[r2SCAN] Ta10Ga5GeC2 (space group Amm2): formation energy = -0.48 eV/atom
[r2SCAN] YAu2Sn (space group Fm-3m): formation energy = -0.70 eV/atom
[r2SCAN] BaN2 (space group Pbcn): formation energy = -0.57 eV/atom; vs experiment: BaN2 (C2/c): formation enthalpy -172 kJ/mol
[r2SCAN+U+rVV10] K5MnZrNbO5F6 (space group P-421m): formation energy = -3.08 eV/atom
[r2SCAN+rVV10] PbGe2O6 (space group P-31m): formation energy = -1.62 eV/atom
[r2SCAN+rVV10] GeNbTe (space group P4/nmm): formation energy = -0.44 eV/atom
[r2SCAN] TiVC2 (space group P63/mmc): formation energy = -0.71 eV/atom
[r2SCAN] SrRh2Bi2 (space group P4/nmm): formation energy = -0.47 eV/atom
[r2SCAN] YScZr2N4 (space group P4/mmm): formation energy = -2.00 eV/atom
[r2SCAN+rVV10] YBiZrO4Se (space group R3m): formation energy = -2.76 eV/atom
[PBEsol] Hf4CdGaC2 (space group P-6m2): formation energy = -0.70 eV/atom
[HSE06] CdZnSeS (space group R3m): formation energy = -0.79 eV/atom
[r2SCAN] trigonal barium disilicide (space group P-3m1): formation energy = -0.42 eV/atom; vs experiment: BaSi2 (Pnma): formation enthalpy -140 kJ/mol, or -0.484 eV/atom (powder, Knudsen effusion vapour pressures)
[r2SCAN] HfTaWB2 (space group Amm2): formation energy = -0.64 eV/atom
[PBEsol] ScHfNb4 (space group P-3m1): formation energy = 0.08 eV/atom
[r2SCAN] Li2SrTiS4 (space group I-42m): formation energy = -1.74 eV/atom
[r2SCAN+rVV10] BaW6Te6 (space group P-6): formation energy = -0.35 eV/atom
[r2SCAN] AuGe (space group Cmcm): formation energy = 0.13 eV/atom
[r2SCAN] zinc blende ZnO: formation energy = -1.63 eV/atom; vs experiment: ZnO (wurtzite, P63mc): formation enthalpy -83.2 kcal/mol, or -1.8 eV/atom
[revTPSS] Re3H (space group R-3c): formation energy = 0.07 eV/atom
[r2SCAN] ZnIn4P4Te (space group R3m): formation energy = -0.34 eV/atom
[r2SCAN+U] Ni11V2O16 (space group Cm): formation energy = -1.47 eV/atom
[r2SCAN+rVV10] Ba5O4 (space group Immm): formation energy = -2.46 eV/atom
[r2SCAN+rVV10] (SF3)(BF4) (trifluorosulfonium tetrafluoroborate) (space group P63mc): formation energy = -2.37 eV/atom; vs experiment: (SF3)(BF4) (phase not stated): formation enthalpy -2025 kJ/mol (298 K)
[r2SCAN] HfZr2N (space group Cmc21): formation energy = -1.03 eV/atom
[r2SCAN] Mn4Co8AlSi3 (space group Pm-3m): formation energy = -0.47 eV/atom
[r2SCAN+rVV10] Pd6TeS8 (space group Fm-3m): formation energy = -0.27 eV/atom
[r2SCAN] La3Y9Sc7Ga12SbO48 (space group R3): formation energy = -3.15 eV/atom
[r2SCAN] Nb6GeSb (space group Pm-3): formation energy = -0.33 eV/atom
[r2SCAN] KLi2Ba3Cu2Po2Te6 (space group Cmm2): formation energy = -1.13 eV/atom
[r2SCAN] Sm3O3(PO4) (space group C2/m): formation energy = -3.50 eV/atom
[r2SCAN] Hf2BeAs2 (space group P63/mmc): formation energy = -0.68 eV/atom